We ran PBEsol on CsRbPdBr5F (space group Imm2) (remark: doubtful) and found that its harmonic average of the effective mass of holes over crystal directions is 1.017 m_0. We ran PET-MAD-S 1.6 (machine-learned potential) on 10H-ZnS (space group P6_3mc) (under 1.5 GPa pressure) and found that its V/N is 19 A^3/atom. In the lab, ZnS (10-layer polytype, P63mc) at ambient pressure shows a volume of 19.76 Å³/atom (diffraction). When PbZn3Se2Te2 (space group Pm) is calculated with HSE06, the theoretical band gap is 1.2 eV. We ran BLYP on W2Nb2Si3Ge (space group Pmm2) (remark: doubtful: it relaxed to a cell whose proportions differ from the given one's by over 8%) and found that its ΔEf is 0.0 eV per atom. When TiCo2NiSi2 (space group Pmn21) is calculated with SevenNet-l3i5 (machine-learned potential), the compression modulus is 186 GPa. When Mo6C5 (space group C2/m) (+3% uniaxial strain along [100]) is calculated with PBEsol, the longest C–X distance (X = first-shell neighbor) is 2.221 Å and the average lateral strain is -0.757 %. When YLuTa2O8 (space group C2) (+1% uniaxial strain along [010]) is calculated with PBEsol, the conduction-band effective mass is 1.44 m_0. We ran PBE0 on Ge7Si (space group P3m1) ((0001) plane strained biaxially by -0.5%) and found that its theoretical minimum direct band gap is 1.204 eV. We ran PBEsol on Ag6NAs (space group P-6m2) and found that its density of states N(E) averaged over approximately EF ± 0.2 eV is 0.406 states/eV per atom. When ScSb3Se3Te3 (space group R3m) is calculated with GW (G0W0@PBE) (remark: doubtful: the step to a band edge, which was taken from another method's bands, may not hold here), the theoretical minimum direct band gap is 0.489 eV. We ran PBE+D3 on CuGaO2 (space group P3m1) (under 4 GPa pressure) (remark: doubtful: the average over energy may be far from the value at the Fermi level itself, and can even change the other way) and found that its density of states N(E) averaged over approximately EF ± 0.2 eV is 0.399 states/eV per atom. When 2H-WSe2 ((0001) plane strained biaxially by +0.75%) is calculated with GFN1-xTB (tight binding), the conduction-band effective mass is 0.62 m_0. When ZnV2O6 (space group C2) ((001) plane strained biaxially by +2.4%) is calculated with LDA (remark: doubtful: this method may have relaxed the cell to another structure than the given one), the conduction-band effective mass is 5.57 m_0. When InGaAlP3 (space group Cm) (uniaxially strained by -4.5% along [010]) is calculated with GW (G0W0@PBE), the theoretical minimum direct band gap is 1.909 eV. We ran PBE+D3 on Hg4ZnSe5 (space group I-4m2) and found that its ΔEf is -0.3 eV per atom. When GeSi5 (space group P3m1) ((0001) plane strained biaxially by +1.5%) is calculated with HSE06@PBE, the theoretical band gap is 1.0 eV. We ran r2SCAN on FeCoPtNi (space group Pm) (uniaxially strained by -2.25% along [100]) and found that its magnetization M is 1.5 μ_B/atom. When unstrained Fe0.25Co0.25Ni0.25Pt0.25 (alloy, Fm-3m) is measured, the saturation moment per atom is 1.464 μB (magnetization isotherm at 50 K). When Mg2GeSiO6 (space group Cc) ((010) plane strained biaxially by -2.4%) is calculated with SevenNet-0 (machine-learned potential), the V/N is 11 A^3/atom. We ran PBE on NaBe2BO3F2 (space group R32) (remark: without LO-TO splitting) and found that its maximum zone-center phonon frequency (no LO-TO splitting) is 1286 cm⁻¹. When Sr2ZrPbO6 (space group P4/mmm) is calculated with PBE (remark: doubtful), the harmonic average of the effective mass of holes over crystal directions is 0.842 m_0. We ran PBE on MnFeAlSb (space group P2_1) (+3% [001] uniaxial strain, lateral dimensions fixed) and found that its magnetization M is 0.9 μ_B/atom. We ran PET-MAD-S 1.6 (machine-learned potential) on TiTaC2 (space group P4/mmm) (in the unit cell of ZrTaC2) and found that its lowest optical phonon frequency at Γ (imaginary shown as negative) is 149.7 cm⁻¹. We ran HSE06@PBE on Li2CdSiS4 (space group I-4) (-3% [001] uniaxial strain, lateral dimensions fixed) and found that its theoretical minimum direct band gap is 4.430 eV. Experimentally, unstrained Li2CdSiS4 (orthorhombic, Pmn21) has a band gap of 3.76 eV. When Ta3NbO10 (space group Pmm2) (+1% biaxial strain in the (001) plane) is calculated with PBE, the a-axis lattice constant is 3.896 Å, the lattice constant b is 7.495 Å, the unit-cell parameter c is 6.197 Å, the density ρ is 7.302 g/cm3, the avg. NN distance rNN is 1.950 Å and the minimum first-shell distance around Ta is 1.935 Å. When SrZnTaO4 (space group I4mm) is calculated with MACE-MPA-0 (machine-learned potential), the ΔEf is -2.5 eV per atom. We ran SevenNet-0 (machine-learned potential) on WSiC2 (space group P6_3mc) and found that its compression modulus is 231 GPa. When GeSiO4 (space group Cmmm) is calculated with PBE+U, the theoretical minimum direct band gap is 2.918 eV. When Li2NbTaO6 (space group R-3) is calculated with HSE06@PBE, the theoretical band gap is 4.7 eV. We ran MACE-MPA-0 (machine-learned potential) on ZrNb3 (space group P2/m) and found that its ΔEf is 0.1 eV per atom. When AlGa2P2As (space group I-4m2) is calculated with PET-OMAD-S (machine-learned potential), the V/N is 21 A^3/atom. When TeMoO6 (space group P4/mmm) is calculated with LAK, the theoretical band gap is 0.0 eV. When Hf2Ti2N3 (space group R3m) is calculated with PET-OMat-S (machine-learned potential), the compression modulus is 202 GPa.